GaInN2 (space group P3m1) by HSEsol -> theoretical band-gap energy 1.40 eV [lab value: In0.5Ga0.5N (alloy, wurtzite, P63mc): band gap = 1.75 eV (film, 295 K, optical absorption)]